- rock-salt LiCl in Fm-3m: DFT-HSE06 calculated VBM–CBM gap 7.78 eV [measured: band gap 9.4 eV]
- Zn₂Sr₃Li₂P₄ in No. 164: DFT-HSE06 calculated VBM–CBM gap 1.24 eV
- In₂MgSe₄ in No. 121: DFT-HSE06 calculated VBM–CBM gap 1.99 eV
- Sn₂ZnPbCl₈ in No. 2: DFT-HSE06 calculated VBM–CBM gap 3.83 eV
- Ag₂BaSb₂ in No. 129: r2SCAN+rVV10 calculated VBM–CBM gap 0.00 eV
- SrLaS2F in P4/nmm: DFT-HSE06 calculated VBM–CBM gap 1.13 eV
- W₂GaCuO₈ in No. 15: DFT-HSE06 calculated VBM–CBM gap 1.76 eV
- ULi₂Se₃ in No. 65: DFT-HSE06 calculated VBM–CBM gap 2.41 eV
- InBrCl₂ in No. 2: DFT-HSE06 calculated VBM–CBM gap 4.36 eV
- Ga₂Mg₃La₂ in No. 12: DFT-r2SCAN calculated VBM–CBM gap 0.00 eV
- C₁₀H₆CdN₁₀O₆ in No. 15: r2SCAN+rVV10 calculated VBM–CBM gap 1.62 eV
- NiY₇S₅ in No. 63: DFT-HSE06 calculated VBM–CBM gap 0.00 eV